DFT results

1. ordered Ta$_{1.5}$Nb$_{0.5}$Rh$_2$In (space group Amm2, #38): optPBE-vdW formation energy from the elements -0.38 eV atom⁻¹
2. W$_2$IrPt (space group P4/mmm, #123): SOGGA formation energy from the elements -0.27 eV atom⁻¹
3. HfZrSi2As2 (space group P4mm): PBEsol formation energy from the elements -0.81 eV atom⁻¹
4. fluorite-type SrF$_2$, +1.5% shear strain between [001] and [110]: PBEsol (remark: without LO-TO splitting) top zone-centre optical mode 287 1/cm [experiment: unstrained SrF2 (fluorite, Fm-3m): highest zone-centre phonon 383 cm⁻¹ (300 K)]
5. La$_3$NiAg$_2$ (space group P4/mmm, #123), on the lattice of Y3NiAg2: MACE-MPA-0 (machine-learned potential) lowest zone-center optical phonon frequency (negative if imaginary) 33.85 1/cm
6. HfFe$_4$Pd (space group F$\bar{4}$3m, #216), +4.5% shear strain between [110] and [001]: PBEsol calculated E$_{gap}$ 0.00 eV
7. NaLi$_2$BiBr$_6$ (space group R3, #146): WC calculated E$_{gap}$ 3.08 eV
8. zinc-blende InP (space group F-43m), +5.4% shear strain between [001] and [110]: HSEsol lowest zone-center optical phonon frequency (negative if imaginary) 303.4 1/cm
9. CoPdCu (space group Imm2): MACE-MPA-0 (machine-learned potential) volume per atom 13.0 A^3/atom
10. RhPt$_4$Al$_5$ (space group P4/mmm, #123): PBEsol+DMFT calculated E$_{gap}$ 0.00 eV
11. ordered Mg$_{0.2}$Cd$_{0.4}$Zn$_{0.4}$Te (space group R3m, #160): SCAN (remark: doubtful: it includes the strain energy of another functional's geometry) formation energy from the elements -0.56 eV atom⁻¹
12. WSTe (space group R3m, #160), at 2 GPa: rev-vdW-DF2 volume per atom 20.6 A^3/atom
13. Ca$_2$Al$_2$O$_5$ (space group Fmmm, #69): PBEsol electron effective mass m* 0.45 mₑ
14. Al$_2$Ge$_2$O$_7$ (space group C2/m, #12): B3LYP+SOC calculated E$_{gap}$ 6.02 eV
15. β-ErH2 (space group Fm-3m), +1% biaxial strain in the (110) plane: PBEsol+SOC total magnetic moment per atom 0.79 μ_B/atom
16. ZrSn$_3$S$_7$Se (space group P3m1, #156): r2SCAN+D3(BJ) (remark: without LO-TO splitting) top zone-centre optical mode 357 1/cm
17. YTaO4 (space group I-4m2): LDA formation energy from the elements -3.57 eV atom⁻¹ [experiment: YTaO4 (M' monoclinic, P2/c): formation enthalpy -2067 kJ/mol (powder, 298 K, oxide melt solution calorimetry with literature oxide enthalpies)]
18. Al7As2Sb5 (space group R3m): rVV10 electron effective mass m* 0.09 mₑ
19. ordered Cd$_{0.25}$Zn$_{0.75}$Se$_{0.25}$Te$_{0.75}$ (space group Amm2, #38): M08-HX calculated E$_{gap}$ 4.25 eV
20. TaAu (space group Cmme, #67), at 20 GPa: SCAN+rVV10 near-Fermi-level density of states (DOS, window half-width ≈ 0.2 eV) 0.603 states/eV per atom, avg. Fermi velocity v$_F$ 5.435 10⁵ m/s
21. Zr$_4$CuPd$_3$Al$_4$ (space group P2/m, #10): PBEsol near-Fermi-level density of states (DOS, window half-width ≈ 0.4 eV) 0.919 states/eV per atom, spin polarisation near the Fermi level 4.09 %, G$_{Hill}$ 73.61 GPa, Young's modulus (Voigt–Reuss–Hill average) 188.7 GPa, largest normal-mode wavenumber at the simulation cell's Brillouin-zone center 438.2 1/cm, largest local spin magnetic moment μ$_{spin}$ 0.278 μ_B
22. SbP$_3$ (space group P1, #1): rVV10 volume per atom 23.0 A^3/atom
23. La$_6$BiS$_{12}$ (space group R$\bar{3}$, #148): r²SCAN mass density 4.498 g/cm^3, average nearest-neighbor distance 2.770 Å, unit-cell edge length a 12.25 Å, cell length c 12.17 Å, mean first-shell distance ⟨R⟩ for the S site 2.809 Å
24. 4H-Ag, -2% biaxial strain in the (0001) plane: optB88-vdW volume per atom 17.1 A^3/atom [experiment: unstrained Ag (P63/mmc): volume 18.04 Å³/atom (diffraction)]